DFT results

Q: What does SevenNet-l3i5 (machine-learned potential) give for CoNiF₄ (P2₁/c, #14) (-1.5% uniaxial strain parallel to [010])?
A: The E_strain is 0.424 meV atom⁻¹ and the uniaxial stress (tension positive) is -0.746 GPa.

Q: What does DFT (PBEsol) give for TiW (Pm3̄m, #221)?
A: The volume is 16 Å^3/atom.

Q: What does HSEsol give for Ga₂PSb (P3m1, #156) (constrained to the In₂PSb lattice)?
A: The calculated bandgap energy is 0.0 eV.

Q: What does DFT-LDA give for GeF₂ (Pnma, #62) (+1.5% biaxial strain parallel to (010))?
A: The calculated bandgap energy is 4.0 eV.

Task: estimate the DFT (r2SCAN) result for HfZr₃O₈ (Amm2, #38) (-1% biaxial strain parallel to (001)).
Answer: lattice parameter a 3.557 angstrom, lattice parameter b 7.112 angstrom, unit cell dimension c 10.47 angstrom, D_calc 7.272 g/cm³, mean nearest-neighbour distance 2.058 angstrom and shortest Zr–X distance (X in the first shell) 2.061 angstrom

Task: estimate the DFT (PBE) result for Mo6AlGe (Pm-3).
Answer: D_calc 9.186 g/cm³, mean nearest-neighbour distance 2.553 angstrom, lattice parameter a 4.961 angstrom and mean bond length between the Ge site and its 12 nearest neighbours 2.773 angstrom

Task: estimate the DFT (PBEsol) result for ScAl₂InO₆ (R3, #146).
Answer: volume 10 Å^3/atom

Q: What does MACE-MPA-0 (machine-learned potential) give for PbAl2HfO6 (R32)?
A: The volume is 11 Å^3/atom.

Q: What does rev-vdW-DF2 give for VOCl (P2/c, #13)?
A: The mean bond length between the V site and its 2 nearest neighbours is 1.934 angstrom.

Q: What does SCAN give for CSi₁₃ (R3, #146)?
A: The calculated bandgap energy is 0.9 eV.

Q: What does DFT (PBE) give for GaAlP2 (P3m1) (-1.6% uniaxial strain along [0001])?
A: The electron effective mass m* is 0.16 m0.

Q: What does DFT (PBEsol) give for GeSi₅ (C2/m, #12) (+2% uniaxial strain parallel to [010])?
A: The lattice parameter a is 20.00 angstrom, the lattice parameter b is 3.956 angstrom, the unit cell dimension c is 6.667 angstrom, the D_calc is 2.838 g/cm³, the mean nearest-neighbour distance is 2.360 angstrom and the shortest Si–X distance (X in the first shell) is 2.347 angstrom.

Q: What does LAK give for CdZn2O3 (R3) (at 5 GPa)?
A: The volume is 13 Å^3/atom.

Task: estimate the DFT (PBEsol) result for BaS (P6₃/mmc, #194) (B4-type starting model).
Answer: ΔEf -2.0 eV per atom
As measured, BaS (Fm-3m) has a formation enthalpy of -460 kJ/mol (298 K, tabulated standard enthalpy).

Q: What does DFT (r2SCAN) give for SrSi₂ (P6/mmm, #191)?
A: The lowest q = 0 optical phonon frequency ν_opt (minus sign if imaginary) is -66.19 1/cm.

Task: estimate the r2SCAN+rVV10 result for Sn5Ge3O8 (Imm2) (+0.75% biaxial strain in the (001) plane).
Answer: lattice parameter a 5.261 angstrom, lattice parameter b 5.278 angstrom, unit cell dimension c 18.50 angstrom, D_calc 6.073 g/cm³, mean nearest-neighbour distance 2.114 angstrom and shortest Ge–X distance (X in the first shell) 2.065 angstrom